Simulation summary

PW91 predicts that Cd4N (space group Pm-3m) has an average volume per atom of 20.6 Å³/atom.

PET-OMat-S (machine-learned potential) gives wurtzite AlAs (space group P63mc) an average volume per atom of 23.6 Å³/atom. Measurements on AlAs (F-43m) find a volume of 22.67 Å³/atom (diffraction).

r2SCAN predicts that cubic NbC has an average volume per atom of 11.4 Å³/atom. In the lab, NbC (Fm-3m) shows a volume of 11.16 Å³/atom (diffraction).

r2SCAN predicts that O3-NaCoO2 has an average volume per atom of 9.4 Å³/atom.

PET-OMat-S (machine-learned potential) gives GeSi3C3Sn (space group Cm) an average volume per atom of 14.3 Å³/atom.

MACE-MPA-0 (machine-learned potential) gives Mg2GaAl3O8 (space group C2/m) (-0.8% biaxial strain in the (100) plane) an average volume per atom of 9.7 Å³/atom.

PET-OMAD-S (machine-learned potential) gives marcasite FeS2 (space group Pnnm) an average volume per atom of 13.0 Å³/atom. In the lab, it shows a volume of 13.61 Å³/atom (diffraction).

PBEsol+U gives TiO2 (space group P42/nmc) (at 16 GPa) an average volume per atom of 9.0 Å³/atom. In experiments on TiO2 (P42/mnm) at ambient pressure, the volume is 10.40 Å³/atom (diffraction).

PET-OMat-S+D3(BJ) (machine-learned potential) gives In8Te2Se3S3 (space group Cm) an average volume per atom of 29.8 Å³/atom.

PET-OMAD-S (machine-learned potential) gives Ta2O5 (space group I4/mmm) an average volume per atom of 18.8 Å³/atom. As measured, Ta2O5 (Pmmm) has a volume of 12.73 Å³/atom (diffraction).

PET-OMat-S (machine-learned potential) gives NbTi3Ge4Si4 (space group C2) an average volume per atom of 15.3 Å³/atom.

PBE predicts that Cu4V3Sn4 (space group Immm) has an average volume per atom of 17.8 Å³/atom.

MACE-MPA-0 (machine-learned potential) predicts that RhCu (space group Pmma) (+1.2% uniaxial strain along [010]) has an average volume per atom of 13.3 Å³/atom.

PBE gives ordered Ge2.5Sn0.5N4 (space group Pm) an average volume per atom of 13.4 Å³/atom.

PBE+U gives CaNi2B2O6 (space group I-42m) an average volume per atom of 12.1 Å³/atom.

r2SCAN predicts that ordered Zr0.5Ti0.5S2 (space group P-4m2) has an average volume per atom of 19.6 Å³/atom.

GFN1-xTB (tight binding) predicts that CuPt-ordered Ga0.5Al0.5As (+0.75% uniaxial strain along [0001]) has an average volume per atom of 22.9 Å³/atom.

r2SCAN predicts that half-Heusler ScPtSb (space group F-43m) has an average volume per atom of 21.4 Å³/atom.

PBEsol predicts that BaSrIrO4 (space group I4mm) (-2% biaxial strain in the (001) plane) has an average volume per atom of 14.0 Å³/atom.

PBE gives TaCo4Al (space group P-3m1) (spins ferromagnetic) an average volume per atom of 12.2 Å³/atom.

PBEsol predicts that Ga4NPAs2 (space group R3m) has an average volume per atom of 19.1 Å³/atom.

PET-OMat-S (machine-learned potential) predicts that AgCu3Ni2Sn2 (space group R3m) has an average volume per atom of 14.7 Å³/atom.

PBEsol gives BaSrTi2O6 (space group P4/mmm) (P4/mmm order with 33% unlike pairs) an average volume per atom of 12.2 Å³/atom.

PET-OMat-S (machine-learned potential) gives SnSi5C4Ge2 (space group P3m1) (+2.4% uniaxial strain along [1-100]) an average volume per atom of 14.7 Å³/atom.

PET-OMat-S (machine-learned potential) predicts that LiNbO3 (space group P2_1/c) (+3% uniaxial strain along [010]) has an average volume per atom of 12.7 Å³/atom. As measured, unstrained LiNbO3 (R3c) has a volume of 10.61 Å³/atom (293 K, diffraction).

PBE gives B5NP4 (space group R3m) an average volume per atom of 10.6 Å³/atom.

rigid-ion Morse (force field) gives BaTiO3 (space group Amm2) (-1.2% biaxial strain in the (001) plane) (remark: doubtful) an average volume per atom of 12.6 Å³/atom. Measurements on unstrained BaTiO3 (Amm2) find a volume of 12.87 Å³/atom (diffraction).

r2SCAN predicts that HT-clinoenstatite MgSiO3 (+1.5% biaxial strain in the (001) plane) has an average volume per atom of 10.9 Å³/atom. Experimentally, unstrained MgSiO3 (Pbca) has a volume of 10.41 Å³/atom (diffraction).

MACE-MPA-0 (machine-learned potential) predicts that ordered Ge0.125Si0.875 (space group R3m) has an average volume per atom of 20.8 Å³/atom.

PBEsol gives W2Mo (space group P-3m1) (+1.5% biaxial strain in the (0001) plane) an average volume per atom of 15.9 Å³/atom.

PBEsol predicts that vacancy-ordered double perovskite Cs2TiCl6 (at 1.5 GPa) has an average volume per atom of 26.7 Å³/atom. In experiments on Cs2TiCl6 (Fm-3m) at ambient pressure, the volume is 29.64 Å³/atom (diffraction).

MEAM (force field) predicts that CoCu (space group Pm-3m) has an average volume per atom of 11.7 Å³/atom.